Simulation summary

evGW@r²SCAN predicts that ordered Mg0.5Zn0.5S (Cm) has a computed electronic band gap of 4.85 eV. HSE06 gives Cd2HgTe3 (Cmc2_1) a computed electronic band gap of 1.01 eV. PBEsol predicts that In3PAsSb (Cm) has a computed electronic band gap of 0.00 eV. HSE06 gives Al3PAsSb (Cm) (strained +6.75% in shear between [010] and [001]) a computed electronic band gap of 1.03 eV. M06-SX gives Zr3Ir2RhAl3 (P-62m) a computed electronic band gap of 0.00 eV. HSE06 gives AlSb (F-43m) a computed electronic band gap of 1.78 eV. Measurements on it find a band gap of 1.6 eV. PBEsol predicts that ordered Sn0.25Si0.75O2 (P3) has a computed electronic band gap of 3.43 eV. TASK gives HfSTe (P3m1) a computed electronic band gap of 0.50 eV.